First-principles data

| formula | space group | experimental value | functional | result |
|---|---|---|---|---|
| AlCsO4Ti | Imm2 | - | hybrid DFT (HSE06) | computed E_g^dir 5.86 eV; bandgap calculated with spin–orbit coupling (SOC) 5.81 eV |
| AgScS2 | R3m | - | HSE06+D3 | computed E_g^dir 2.94 eV; theoretical density 4.51 g/cm^3; E_hull (compound itself excluded from the hull) 21 meV per atom |
| columbite magnesium niobate | - | optical gap 4.2 eV (single crystal, 15 K, optical absorption edge), density 4.99 g/cm³ (magnocolumbite) | hybrid DFT (HSE06) | computed E_g^dir 5.30 eV; bandgap calculated with spin–orbit coupling (SOC) 5.30 eV; theoretical density 5.00 g/cm^3; E_hull (compound itself excluded from the hull) -43 meV per atom |
| BaTa2O6 | P-31m | BaTa2O6 (hexagonal, P6/mmm): density 7.65 g/cm³ (experimental density); BaTa2O6 (orthorhombic): band gap 4.1 eV; BaTa2O6 (tetragonal, P4/mbm): band gap 3.8 eV | HSEsol | computed E_g^dir 6.12 eV; bandgap calculated with spin–orbit coupling (SOC) 5.90 eV; theoretical density 7.19 g/cm^3; E_hull (compound itself excluded from the hull) 12 meV per atom |
| O8Si2V3 | Cmce | - | hybrid DFT (HSE06) | computed E_g^dir 1.88 eV; theoretical density 4.28 g/cm^3; E_hull (compound itself excluded from the hull) 50 meV per atom |
| BNbO4 | F-43m | BNbO4 (zircon type, I41/amd): density 5.27 g/cm³ (X-ray density) | hybrid DFT (HSE06) | computed E_g^dir 6.46 eV; bandgap calculated with spin–orbit coupling (SOC) 6.14 eV; theoretical density 2.57 g/cm^3; E_hull (compound itself excluded from the hull) 83 meV per atom |
| cadmium(II) iodide | I-42d | CdI2 (P63mc): smallest direct gap 3.8 eV (at an unstated temperature, by optical reflectivity, on a single crystal); CdI2 (hexagonal): band gap 3.47 eV | hybrid DFT (HSE06) | computed E_g^dir 3.35 eV; bandgap calculated with spin–orbit coupling (SOC) 3.00 eV |
| LiAlTe2 | I-42d | - | hybrid DFT (HSE06) | computed E_g^dir 3.08 eV; bandgap calculated with spin–orbit coupling (SOC) 2.84 eV |
| chalcopyrite magnesium silicon phosphide | - | band gap 2.34 eV (chalcopyrite, UV-vis-NIR transmittance) | hybrid DFT (HSE06) | computed E_g^dir 1.96 eV |
| Ag2Ba2Se3 | R-3m | - | hybrid DFT (HSE06) | computed E_g^dir 2.13 eV |
| α-cobalt metavanadate | C2/m | - | hybrid DFT (HSE06) | computed E_g^dir 3.03 eV |
| In2Se6Zn3 | R3 | - | hybrid DFT (HSE06) | computed E_g^dir 1.88 eV |
| CaCdF8NaY | Pmmm | - | hybrid DFT (HSE06) | computed E_g^dir 7.45 eV |
| Cd3Te4Zn | I-42m | - | hybrid DFT (HSE06) | computed E_g^dir 1.64 eV |
| ullmannite-type BiIrS | - | - | hybrid DFT (HSE06) | computed E_g^dir 1.77 eV; bandgap calculated with spin–orbit coupling (SOC) 1.23 eV |
| triclinic magnesium pyroborate | - | density 2.92 g/cm³ (triclinic) | hybrid DFT (HSE06) | computed E_g^dir 7.24 eV; theoretical density 2.91 g/cm^3; E_hull (compound itself excluded from the hull) -11 meV per atom |